First-principles data

With PET-OMAD-S (machine-learned potential), we obtain for monoclinic Zr3Ti4N7 (C2/m) (uniaxial [001] strain of -0.8%) a volume of 10.4 Å3/atom. Calculations on rhombohedral ordered Sn0.2Si0.8C (R3m) (uniaxial [11-20] strain of +3%) with DFT-PBEsol yield a c-axis lattice parameter of 39.07 Å, a mass density of 4.157 g/cm³, a nearest-neighbor distance averaged over all atoms of 1.905 Å, a minimum first-shell coordination distance d_min of C of 1.847 Å, a first-shell C bond distance (max.) of 2.061 Å and an average Poisson strain of -0.504 %. Calculations on monoclinic Nb2TiVO8 (Cm) (+1.5% strain along [001], no Poisson relaxation) with DFT-PBE yield a net spin moment of 0.19 μB/atom. Calculations on trigonal InAlPAs (P3m1) with AM05 yield a calculated direct band gap of 1.243 eV. With Vashishta (force field), we obtain for 4H-silicon carbide (under biaxial strain of +4.5% in the (0001) plane) a ΔE vs. the undeformed cell of 51.20 meV per atom and a direction-averaged in-plane stress σip (positive for tension) of 16.43 GPa. With DFT-PBE, we obtain for monoclinic ordered Si0.5Ge0.5 (Pm) (+1.6% strain along [010], no Poisson relaxation) a nearest-neighbor distance averaged over all atoms of 2.420 Å, a minimum first-shell coordination distance d_min of Si of 2.396 Å and a first-shell Si bond distance (max.) of 2.458 Å. With DFT-PBE, we obtain for cubic LiMg2Ag (Fm-3m) a C44 of 42.52 GPa, a Hill-averaged Poisson ratio of 0.262, a polycrystalline longitudinal sound velocity of 4.694 km/s, a transverse sound velocity vt of the polycrystalline aggregate of 2.665 km/s and an elastic Debye temperature θD of 332.8 K. Measurements on La2O3 (A-type hexagonal, P-3m1) find a formation enthalpy of -1790 kJ/mol (298 K). Calculations on cubic La2O3 (Ia-3) with DFT-PBEsol yield a heat of formation of -3.52 eV/atom. With PET-OMat-S (machine-learned potential), we obtain for Ge2TeS (P4/mmm) a modulus of rigidity (Hill average) of 30.38 GPa, a VRH Young's modulus of 76.24 GPa, a C11 of 90.94 GPa, a C12 of 55.04 GPa, a C13 of 9.12 GPa and a C33 of 137.6 GPa. Calculations on orthorhombic ordered Sn0.25Si0.75O2 (Immm) (under biaxial strain of -3% in the (001) plane) with SevenNet-l3i5 (machine-learned potential) yield a ΔE vs. the undeformed cell of 40.33 meV per atom and a direction-averaged in-plane stress σip (positive for tension) of -24.97 GPa. Measurements on TiO2 (P42/mnm) find a volume of 10.38 Å³/atom (diffraction). With DFT-PBE, we obtain for titania-II (Pbcn) a volume of 10.5 Å3/atom. Calculations on Ge7Si3 (R3m) with DFT-PBE yield a lattice parameter a of 4.004 Å, a c-axis lattice parameter of 48.98 Å, a mass density of 4.341 g/cm³, a nearest-neighbor distance averaged over all atoms of 2.431 Å, a minimum first-shell coordination distance d_min of Ge of 2.427 Å and a first-shell Ge bond distance (max.) of 2.493 Å. Calculations on monoclinic ordered CdS0.125Se0.875 (Pm) (+2.25% shear, axes [100] and [001]) with DFT-PBEsol yield a calculated energy band gap of 0.56 eV. With MACE-MPA-0 (machine-learned potential), we obtain for tetragonal Ba2TiTaO6 (P4/mmm) (remark: without LO-TO splitting) a highest Γ-point phonon frequency of 485 cm^-1. With DFT-PBE, we obtain for hexagonal MgIn2SbP (P63mc) a mass density of 5.015 g/cm³, a nearest-neighbor distance averaged over all atoms of 2.786 Å, a lattice parameter a of 4.123 Å, a c-axis lattice parameter of 18.30 Å and a ⟨d⟩ from the Mg site to its 6 NNs of 2.924 Å. With revPBE, we obtain for ZrSiC2 (P63mc) a directional harmonic mean hole mass ⟨1/mh*⟩⁻¹ of 0.674 mₑ. With DFT-PBE, we obtain for orthorhombic Zr2TiVC4 (Pmmm) a first-shell C bond distance (max.) of 2.290 Å. Experiment gives unstrained Cs2Cu2TiSe4 (P42/mcm) a = 5.852 Å (153 K, X-ray diffraction). Calculations on Cs2Cu2TiSe4 (P42/mcm) (-3% biaxial strain in the (001) plane) with DFT-PBEsol yield a lattice parameter a of 5.610 Å, a c-axis lattice parameter of 14.60 Å, a mass density of 5.470 g/cm³, a nearest-neighbor distance averaged over all atoms of 2.669 Å, a minimum first-shell coordination distance d_min of Cs of 3.602 Å and a first-shell Cs bond distance (max.) of 4.170 Å. Calculations on orthorhombic LiBiI4 (Imma) with DFT-r2SCAN yield a directional harmonic mean hole mass ⟨1/mh*⟩⁻¹ of 0.779 mₑ. With DFT-PBEsol, we obtain for tetragonal RbBaInP2 (P-4m2) a heat of formation of -0.29 eV/atom. With CHGNet 0.3.0 (machine-learned potential), we obtain for β-MoGe2 (I4/mmm) (+1% biaxial strain in the (001) plane) a lowest optical phonon frequency at Γ (imaginary shown as negative) of -27.83 cm^-1. Calculations on tetragonal LaLuAl2O6 (I-42m) (under 6 GPa) with DFT-PBE yield a calculated energy band gap of 3.98 eV. Calculations on orthorhombic Pd2InSb (Pmma) (under biaxial strain of +2% in the (010) plane) with CHGNet 0.3.0 (machine-learned potential) yield a volume of 20.8 Å3/atom. Calculations on monoclinic ordered Ge1.5Sn1.5N4 (Cc) with DFT-PBE yield a volume of 14.9 Å3/atom.